Simulation summary

When unstrained Se (gray (hexagonal), P3121) is measured, a = 4.36, c = 4.95 Å. r2SCAN+D3(BJ) predicts that trigonal selenium in P3_121 (+2% biaxial strain in the (0001) plane) (remark: doubtful) has an a-axis length of 4.411 Å.

GFN1-xTB (tight binding) gives NiPtCo2Si4 in Pm (-3% biaxial strain in the (001) plane) (remark: doubtful: it relaxed to a cell whose proportions differ from the given one's by over 8%) an E_strained − E_unstrained of 17.10 meV per atom and an average in-plane stress (tensile positive) of -6.657 GPa.

PET-MAD-S 1.6+D3(BJ) (machine-learned potential) predicts that InSc2YN4 in Cccm has a Voigt–Reuss–Hill shear modulus of 125.2 GPa, an E_Hill of 305.0 GPa, a highest phonon frequency at q = 0 for the cell used in the calculation of 671.4 cm^-1 and a relative energy vs. I4/mmm ordering of -18.15 meV per atom.

As measured, WMoS4 (alloy, P63/mmc) has a band gap of 1.4 eV (photoluminescence at ambient conditions). HSE06@PBE predicts that WMoS4 in P-3m1 has a computed E_gap of 1.40 eV.

DFT-r2SCAN gives CaCr3Ni4O12 in Im-3 a net magnetic moment μ of 0.60 μB per atom.

PET-OMat-S (machine-learned potential) gives Zr3NbSi4 in Pmmm a minimum optical phonon frequency ω_min at the Γ point (imaginary modes negative) of -85.72 cm^-1.

Experimentally, unstrained PdCo (alloy, Fm-3m) has an ordered moment of 2 μB (for Co, neutron diffuse scattering). DFT-PBE gives PdCo in C2/m (-0.5% biaxial strain in the (100) plane) an electronic density of states near the Fermi level (within about 0.2 eV) of 1.158 states/eV per atom, an average Fermi velocity of 2.678 10⁵ m/s, a spin polarization near EF of -77.90 %, a largest atomic spin magnetic moment of 1.961 μB, an E_strained − E_unstrained of 0.664 meV per atom and an average in-plane stress (tensile positive) of -1.748 GPa.

As measured, In0.5Ga0.5N (alloy, wurtzite, P63mc) has a band gap of 1.75 eV (film, 295 K, optical absorption). HSE06@PBE gives GaInN2 in P3m1 a computed E_gap of 1.34 eV.

PET-OMat-S (machine-learned potential) gives Fe3PtSiS2 in R-3m (remark: doubtful: it relaxed to a cell whose proportions differ from the given one's by over 8%) an average volume per atom of 13.4 Å³/atom.

DFT-PBE predicts that SnWS4 in Imma has an E_f of -0.43 eV/atom.

DFT-PBEsol gives delafossite CoPdO2 in R-3m (-1% uniaxial strain along [11-20]) a ⟨ε⊥⟩ of 0.250 %.

DFT-PBEsol gives a nanosheet of Ge2S3Se (remark: doubtful) an ionization energy of 5.82 eV.

DFT-PBE predicts that Zn4SnGeSi2N8 in P1 (-1% biaxial strain in the (001) plane) has an E_strained − E_unstrained of 2.479 meV per atom and an average in-plane stress (tensile positive) of -3.377 GPa.

DFT-PBE gives TiHfSr2O6 in Amm2 (-1% biaxial strain in the (001) plane) (remark: doubtful) an orientationally averaged effective hole mass (harmonic average) of 1.387 m_0.

HSE03 predicts that aluminum niobate in Pnc2 (-2.25% biaxial strain in the (100) plane) has a computed lowest direct band-gap energy E_dir of 4.617 eV.

Experiment gives Li (Im-3m) a shear modulus of 4.22 GPa, a Young's modulus of 11.5 GPa (bcc), a C11 of 13.5 GPa (cubic, single crystal, 298 K, adiabatic) and a C12 of 11.44 GPa (bcc, single crystal, 298 K). PBEsol+SOC predicts that lithium in Im-3m has an electronic density of states near the Fermi level (within about 0.2 eV) of 0.484 states/eV per atom, an average Fermi velocity of 8.337 10⁵ m/s, a Voigt–Reuss–Hill shear modulus of 4.33 GPa, an E_Hill of 11.73 GPa, a C11 of 14.66 GPa and a C12 of 13.02 GPa.